Computed values

| Crystal | Space group | System | expt. | Theory | Remark | Result |
|---|---|---|---|---|---|---|
| indium gallium phosphide (InGa5P6) | Pmm2, no. 25 | under +0.75% shear between [100] and [010] | - | HSE06@PBE | - | theoretical band gap 2.14 eV |
| magnesium silver hydride (Mg2AgH5) | Cmcm, no. 63 | - | - | GGA-PBEsol | - | hole mass (harmonic mean over directions) 0.416 m_e |
| manganese vanadium sulfide (MnV2S6) | C2/m, no. 12 | - | - | rev-vdW-DF2 | - | formation energy -0.92 eV/atom |
| dimolybdenum carbide | Pnma, no. 62 | - | Mo2C (phase not stated): formation enthalpy = -10.9 kcal/mol, or -0.158 eV/atom (298 K) | GGA-PBEsol | - | formation energy -0.18 eV/atom |
| Ti-Ta-Al compound Ti6TaAl5 | P2/m, no. 10 | - | - | r²SCAN | - | formation energy -0.36 eV/atom |
| Ta-Rh-Au compound TaRhAu | I4mm, no. 107 | - | - | MVS | - | density of states within about 0.2 eV of the Fermi level 0.539 states/eV per atom; mean Fermi velocity 3.791 10⁵ m/s |
| Sn2Ge3Se2Te3 | R-3m, no. 166 | - | - | GGA-PBEsol | - | formation energy -0.20 eV/atom |
| alpha-PbO2-type germanium dioxide | Pbcn, no. 60 | under biaxial strain of -1% in the (010) plane | unstrained GeO2 (rutile, P42/mnm): band gap = 4.68 eV (10 K, optical absorption) | r²SCAN | - | theoretical smallest direct gap 2.857 eV |
| Ga8P7Sb | I-42m | +1.6% biaxial strain in the (001) plane | - | r²SCAN | - | hole mass (harmonic mean over directions) 0.210 m_e; energy relative to the unstrained cell 4.553 meV/atom; mean in-plane stress, positive in tension 2.157 GPa |
| Li-Sc-Rh-Pt compound LiScRhPt | F-43m, no. 216 | same cell size and shape as MgScRhPt | - | r²SCAN | - | bulk modulus 94 GPa |
| sodium oxide | Fd-3m, no. 227 | under biaxial strain of -1% in the (111) plane | - | r²SCAN | - | theoretical band gap 1.43 eV |
| Co-Pt-Mn compound Co4Pt3Mn2 | C2/m, no. 12 | -3.6% biaxial strain in (001), no Poisson relaxation | - | r²SCAN | - | theoretical band gap 0.00 eV |
| HfZrSi4C6 | Cm, no. 8 | under biaxial strain of -1% in the (001) plane | - | GGA-PBEsol | - | theoretical smallest direct gap 0.371 eV |
| ordered MoS0.5Se1.5 | P1, no. 1 | - | - | r²SCAN+rVV10 | - | volume 20.9 Å³/atom |
| titanium scandium nitride (Ti2ScN) | R-3m, no. 166 | same cell size and shape as Ti2GaN | - | optB88-vdW | - | theoretical band gap 0.00 eV |
| lanthanum stannate pyrochlore | - | under +2.25% shear between [001] and [110] | - | HSE06 | - | mean distance to the nearest neighbour 2.136 Å; shortest distance from La to its first shell of neighbours 2.307 Å; longest distance from La to its first shell of neighbours 2.652 Å |
| tungsten hafnium carbide (W2Hf3C5) | R-3m, no. 166 | - | - | PET-OMat-S (machine-learned potential) | - | elastic constant C44 203.5 GPa; Poisson's ratio (Hill average) 0.240; longitudinal speed of sound in a polycrystal 6.055 km/s; transverse speed of sound in a polycrystal 3.541 km/s; elastic Debye temperature 515.7 K |
| AgTe2O5 | C2/c | -0.8% biaxial strain in the (001) plane | - | EV93 | - | density of states within about 0.4 eV of the Fermi level 0.249 states/eV per atom |
| tin lead oxide (Sn3PbO8) | Pm, no. 6 | under biaxial strain of -1% in the (001) plane | - | MACE-MPA-0 (machine-learned potential) | doubtful: it relaxed to a cell whose proportions differ from the given one's by over 8% | volume 13.2 Å³/atom |
| chromium iridium telluride (CrIr2Te4) | C2/m, no. 12 | - | - | BLYP | doubtful: it includes the strain energy of another functional's geometry | formation energy 0.10 eV/atom |
| AcLaTl2Te3Se | C2/m, no. 12 | under biaxial strain of -1% in the (001) plane | - | HSE06 | - | theoretical band gap 1.77 eV |
| strontium manganese oxide (Sr2MnO3) | C2/c, no. 15 | +2% biaxial strain in (001), no Poisson relaxation | - | GGA-PBEsol | not the ground state | mean electron effective mass 0.68 m_e |
| barium aluminum zirconium oxide (BaAl2Zr2O8) | P-3, no. 147 | - | - | r²SCAN | - | formation energy -3.39 eV/atom |
| titanium ruthenium silicide (TiRuSi) | Pnma, no. 62 | -4.5% biaxial strain in (001), no Poisson relaxation | - | CHGNet 0.3.0 (machine-learned potential) | - | energy relative to the unstrained cell 64.75 meV/atom; mean in-plane stress, positive in tension -18.06 GPa |